DFT results

| Crystal | Symmetry | System | lab value | Functional | Remark | Result |
|---|---|---|---|---|---|---|
| MoCoCu2 | Amm2 | +2% uniaxial strain along [100] | - | DFT (PBE) | - | calculated band gap 0.00 eV |
| monoclinic ordered MoS0.25Se1.5Te0.25 | Pm | - | - | PBE+D3(BJ) | - | hole effective mass (harmonic mean over directions) 1.068 m_e |
| ordered In0.5Ga0.5Te | - | 2D form | - | r2SCAN+rVV10 | - | effective mass of electrons 0.29 m_e |
| trigonal ordered Hf0.5Zr0.5S2 | P-3m1 | at 1 GPa | - | PBE+D3(BJ) | - | ΔV/V_0 -2.573 % |
| kotoite-type Mg3B2O6 | - | (010) plane strained biaxially by +0.75% | unstrained Mg3B2O6 (Pnnm): volume 9.29 Å³/atom (diffraction) | PET-MAD-S 1.6 (machine-learned potential) | - | V/N 9.4 Å3/atom |
| trigonal ordered Ga0.5Al0.5N | P3m1 | under uniaxial strain of -0.75% in the [0001] direction | - | DFT (PBE) | - | V/N 11.2 Å3/atom |
| W2MoO9 | Cmmm | - | - | r2SCAN meta-GGA | doubtful | effective mass of electrons 0.26 m_e |
| trigonal Pt2Al3 | P-3m1 | (0001) plane strained biaxially by -0.8% | - | DFT (PBEsol) | - | V/N 15.7 Å3/atom |
| tetragonal K2AgFeH6 | P4/mmm | - | - | AM05 | - | total magnetic moment per atom 0.18 Bohr magnetons per atom |
| Ta3Nb3V2N8 | P3m1 | -3% uniaxial strain along [11-20], other dimensions held | - | r2SCAN meta-GGA | - | density of electronic states g(E) within roughly 0.4 eV on either side of the Fermi level 0.093 states/eV per atom; strain energy 20.01 meV per atom; uniaxial stress σ (positive in tension) -21.15 GPa |
| cubic ScPdSn | F-43m | - | - | DFT-LDA | - | density of electronic states g(E) within roughly 0.2 eV on either side of the Fermi level 0.946 states/eV per atom; Fermi velocity averaged over the Fermi surface 3.286 10⁵ m/s; isotropic shear modulus μ (Hill approximation) 36.10 GPa; isotropic Young's modulus in the Voigt–Reuss–Hill (VRH) scheme 97.91 GPa; single-crystal elastic constant C11 167.0 GPa; single-crystal elastic constant C12 86.77 GPa |
| rhombohedral In3Al4As3Sb4 | R3m | - | - | DFT (PBE) | - | calculated band gap 0.00 eV |
| tetragonal Pb3Sn | P-4m2 | - | - | PET-MAD-S 1.6 (machine-learned potential) | - | E_f 0.15 eV/atom |
| orthorhombic ordered Li4Si0.5Ge0.5O4 | Amm2 | +1% strain along the [010] axis, no transverse cell relaxation | - | HSE06 hybrid DFT | - | calculated band gap 6.24 eV |
| tetragonal NaGdO2 | I4_1/amd | (001) plane strained biaxially by +1% | - | PET-OMat-S (machine-learned potential) | - | strain energy 1.730 meV per atom; average in-plane stress (σ_xx + σ_yy)/2 (tensile > 0) 1.891 GPa |
| tetragonal In3SbP2 | I-4m2 | (110) plane strained biaxially by -1.5% | - | LDA+SOC | - | strain energy 3.100 meV per atom; average in-plane stress (σ_xx + σ_yy)/2 (tensile > 0) -1.222 GPa |
| hexagonal EuIr3Ga2 | P6/mmm | - | - | PBE+U | - | largest local magnetic moment (spin contribution) 6.680 Bohr magnetons |
| tetragonal MnCoPd3Ni3 | P4mm | - | - | PET-OMat-S (machine-learned potential) | - | E_f -0.04 eV/atom |
| monoclinic W3TiS2Se6 | Pm | - | - | PBE+D3(BJ) | - | V/N 19.5 Å3/atom |
| monoclinic ordered Ta0.25Nb0.75P | C2/m | - | - | r2SCAN meta-GGA | - | density ρ 7.426 g cm⁻³; average distance from each atom to its closest neighbor 2.472 Å; a-axis length 11.86 Å; lattice constant b 3.561 Å; unit-cell edge length c 6.251 Å; β (conventional cell) 98.71 deg |
| PtNiAl2 | Pmn21 | +1.5% biaxial strain in the (100) plane | - | DFT (PBE) | - | largest Pt–ligand distance in the first coordination shell 2.842 Å; ε_zz (z normal to the (100) plane) -1.335 % |
| monoclinic Fe3CoB4 | Pm | under uniaxial strain of +2% in the [001] direction | - | DFT-LDA | - | total magnetic moment per atom 0.45 Bohr magnetons per atom |
| monoclinic ordered Hf0.75Zr0.25Se2 | P2/m | - | - | r2SCAN+D3(BJ) | - | V/N 25.2 Å3/atom |
| β-NaFeO2-type magnesium silicon nitride | - | - | - | DFT (PBE) | - | frequency of the lowest Γ-point optical mode (negative values denote imaginary frequencies) 214.0 cm-1; average high-frequency dielectric constant 4.351 |